Simulation summary

Crystal, Space group, Case, Theory, Remark, Result, experiment
Mo3CrN4, "P-3m1, #164", -, DFT-PBEsol, without LO-TO splitting, highest Γ-point phonon frequency 626 cm^-1, -
L12 AgAu3, -, -, WC, -, bulk modulus K 174 GPa, -
Ba2SrTi3O9, Amm2, "N substituting for O (site 3 of 5), 5.56% N", DFT-HSE06, doubtful, computed largest gap near EF 2.147 eV, -
Rh5PtB6, R32, "neutral B interstitial, 24-atom cell", DFT-PBE, -, density of states within about 0.4 eV of the Fermi energy 0.297 states/eV per atom, -
Ni3Fe(100) surface, "I4/mmm, #139", 5.3 Å thick, DFT-PBE, -, net magnetic moment μ 1.3 μB/atom, -
CGe2Si5, "R3m, #160", "substitutional arsenic impurity at the germanium site (As_Ge) (site 2 of 2), 1 out of 8", DFT-PBEsol, -, density of states within about 0.4 eV of the Fermi energy 0.123 states/eV per atom, -
Ba3Sr2Ta2Nb2O15, "P3m1, #156", "neutral oxygen vacancy defect (Vac_O) (site 2 of 5), vs. pure elements, 24 atoms/cell", DFT-PBE, doubtful: it includes the strain energy of another functional's geometry, defect formation enthalpy ΔHf 6.1 eV, -
Ru2Cu3Al5(100) surface, "C2/m, #12", 12.1 Å thick, DFT-PBEsol, -, workfunction 4.6 eV, -
cristobalite-type BPO4, "I-4, #82", "neutral native oxygen interstitial (O_i), 48 atoms/cell", DFT-r2SCAN, -, greatest distance moved by any host atom 0.723 angstrom, -
hexagonal close-packed Zn(10-10) surface, -, 6.8 Å thick, LDA (VWN), doubtful, density of states within about 0.4 eV of the Fermi energy 0.321 states/eV per atom, -
WS2, -, 2D form, PBEsol+SOC, -, electron affinity (EA) 3.8 eV, -
TiAlO3, "R3c, #161", -, r2SCAN+rVV10, -, net magnetic moment μ 0.2 μB/atom, -
SiGe, "P3m1, #156", "substitutional carbon impurity at the germanium site (C_Ge) (site 3 of 6), 1 out of 18", DFT (LDA), -, energy of substitution 1.3 eV, -
vacancy-ordered double perovskite Cs2TiCl6(111) surface, -, 11.8 Å thick, DFT-PBEsol, -, average distance from each atom to its closest neighbor 2.609 angstrom; film thickness t from the outermost nuclear positions 8.639 angstrom; minimum distance between any two atoms 2.330 angstrom, -
CdF2, -, "neutral fluorine vacancy defect (Vac_F) in a sheet, 36 atoms/cell", DFT-HSE06, -, cell spin magnetic moment 1 μ_B; largest atomic spin magnetic moment 0.071 μ_B, -
Al3InPAs3, "Amm2, #38", -, SevenNet-l3i5 (machine-learned potential), -, ΔEf -0.5 eV atom⁻¹, -
Cu2SnBi(11-20) surface, "P-6m2, #187", 8.5 Å thick, PBE+D3, -, workfunction 4.4 eV, -
Ti3TaSi8, "Cm, #8", "substitutional zirconium impurity at the titanium site (Zr_Ti) (site 1 of 2), 1 out of 6", PET-MAD-S 1.6 (machine-learned potential), -, energy of substitution -0.1 eV, -
Pb6SSe3Te2, "Pm, #6", "neutral antisite selenium on the lead sublattice (Se_Pb) (site 2 of 6), 24 atoms/cell", DFT-PBEsol, -, average outward relaxation of the first-neighbor shell around the defect 0.119 angstrom; greatest distance moved by any host atom 0.318 angstrom, -
2H-WSe2, -, -, r2SCAN+rVV10, -, computed largest gap near EF 0.966 eV; computed E_gap (HOMO-LUMO) 0.966 eV, "band gap 1.2 eV (2H, bulk, indirect)"
GaNbS2Se2, "Pm, #6", -, DFT (LDA), doubtful: it includes the strain energy of another functional's geometry, ΔEf -0.7 eV atom⁻¹, -
stishovite (SiO2), P42/mnm, "(001) surface, 4.0 Å film", HSE06@PBE, -, computed electronic band gap 3.8 eV, "bulk SiO2 (P42/mnm): optical gap 8.75 eV (single crystal, 290 K, optical absorption threshold)"
Zr3SiO8, P-43m, -, DFT-r2SCAN, -, lattice constant a 5.031 angstrom; mass per unit volume 5.604 g cm⁻³; average distance from each atom to its closest neighbor 1.904 angstrom; average distance from Zr to its 4 nearest neighbors 2.069 angstrom, -
NbMoGe4, "Pmc21, #26", -, LDA (VWN), -, density of states within about 0.4 eV of the Fermi energy 0.373 states/eV per atom, -